compound; space group; case; method; remark; volume [Å³ per atom]; expt.
cadmium oxide; Fm-3m, cubic; -; vdW-DF3-opt1; -; 13; volume 12.94 Å³/atom (diffraction)
RuAl5; I4/mcm; -; r2SCAN+rVV10; -; 16; -
TiTa2NbC4; Pmm2; -; optPBE-vdW; -; 11; -
ZrV3C4; Pmmm, orthorhombic; -; OFR2; -; 10; -
MgRhZn; P-62m, hexagonal; -; BLYP; -; 17; -
L12 Ni3Co; Pm-3m, cubic; -; PET-OMat-S (machine-learned potential); -; 11; -
AgLi2PS4; I-42m, tetragonal; -; PET-OMat-S (machine-learned potential); -; 20; -
AlBN2; P3m1, trigonal; at 10 GPa; WC; -; 8; -
MgCa2F6; P-31m; +1.5% uniaxial strain along [0001]; LDA; -; 13; -
CaB2SiO6; R-3; -1% biaxial strain in the (11-20) plane; MACE-MPA-0 (machine-learned potential); -; 10; -
InAl2GaBAs5; Cm; -; TM; doubtful: the cell isn't fully relaxed; 21; -
NaZn2GaO4; I-42m, tetragonal; -; PBEsol; -; 12; -
Zr2MoMg; P4/mmm, tetragonal; -; PBEsol; -; 20; -
ordered Ta0.5Nb1.5Ru; Amm2, orthorhombic; -; r²SCAN; -; 17; -
BGa3P3Sb; P3m1; -; PBEsol; -; 20; -
Na2MoO2S2; C2/c, monoclinic; -; SevenNet-l3i5 (machine-learned potential); -; 23; -
ordered Hg0.2Cd0.8S0.4Te0.6; R3m, rhombohedral; -; PBEsol; -; 30; -
SrAlGaS4; I222, orthorhombic; -; PET-OMat-S (machine-learned potential); -; 24; -
YTeCl; P4/nmm, tetragonal; -; r²SCAN; -; 25; -
Sr2Sb2O2S3; C2/m, monoclinic; +1.2% biaxial strain in the (001) plane; BEEF-vdW; -; 23; -
TiSn2S3Se3; R3, rhombohedral; -; HSE06+D3(BJ); -; 22; -
BaPBiO6; P312; -; r²SCAN; -; 15; -
fcc Ir; Fm-3m; -1.5% uniaxial strain along [111]; MEAM (force field); -; 14; unstrained Ir (Fm-3m): volume 14.15 Å³/atom (diffraction)
MgHgO2; R-3m; +1.2% uniaxial strain along [0001]; r²SCAN; -; 13; -
silicon; C2/m, monoclinic; -; r²SCAN; -; 21; Si (Fd-3m): volume 20.02 Å³/atom (298 K, diffraction)
Pb4HgSe3Te2; R3m, rhombohedral; -; PBEsol; -; 29; -
Sn2TaNbO7; Cm, monoclinic; -; PBEsol; -; 14; -
Ti5MoCo4; P4/mmm; -; HSE06; -; 13; -
SnGe3Si2N8; R-3m; -; MS0; -; 10; -
MgMoIr2; P4/mmm; -; r²SCAN; -; 15; -
ordered In0.25Ga0.25Al0.5Sb0.75As0.25; Cm, monoclinic; -; mBEEF; -; 29; -
La7In; Fm-3m, cubic; +4.5% uniaxial strain along [110]; HSE06; -; 36; -